Calculated properties

Q: What does PET-OMat-S (machine-learned potential) give for PtGeSb2TeSe4 (Cm, #8) (remark: without LO-TO splitting)?
A: The highest zone-center phonon frequency is 193 cm⁻¹.

Q: What does PET-OMAD-S (machine-learned potential) give for Ti2CdPb (Pmmm) (remark: without LO-TO splitting)?
A: The highest zone-center phonon frequency is 218 cm⁻¹.

Experiment gives InAs (zincblende, F-43m) a highest zone-centre phonon of 217.4 cm⁻¹ (300 K, polarized micro-Raman).
Q: What does revPBE+D3(BJ) give for rock-salt indium arsenide (remark: without LO-TO splitting)?
A: The highest zone-center phonon frequency is 133 cm⁻¹.

Q: What does PET-OMat-S (machine-learned potential) give for GeWO5 (Amm2, #38) (remark: without LO-TO splitting)?
A: The highest zone-center phonon frequency is 848 cm⁻¹.

Task: estimate the PET-OMAD-S (machine-learned potential) result for a 2D form of Al2SeS (using the Ga2SeS cell parameters) (remark: without LO-TO splitting).
Answer: highest zone-center phonon frequency 466 cm⁻¹

Q: What does MACE-MPA-0 (machine-learned potential) give for L10 ZnPt (P4/mmm, #123) (ε_biax = -3.6% in the (001) plane) (remark: without LO-TO splitting)?
A: The highest zone-center phonon frequency is 187 cm⁻¹.

Measurements on unstrained Sb2SeTe2 (rhombohedral tetradymite-type, R-3m) find a highest zone-centre phonon of 168 cm⁻¹ (300 K, polarised micro-Raman).
Q: What does SevenNet-l3i5+D3(BJ) (machine-learned potential) give for tetradymite-type Sb2SeTe2 (R-3m, #166) (+0.75% shear deformation between [11-20] and [0001]) (remark: without LO-TO splitting)?
A: The highest zone-center phonon frequency is 186 cm⁻¹.

Measurements on K2SiF6 (Fm-3m) find a highest zone-centre phonon of 740 cm⁻¹ (powder, infrared absorption in Nujol mull).
Task: estimate the DFT (PBEsol) result for hieratite (potassium hexafluorosilicate) (remark: without LO-TO splitting).
Answer: highest zone-center phonon frequency 717 cm⁻¹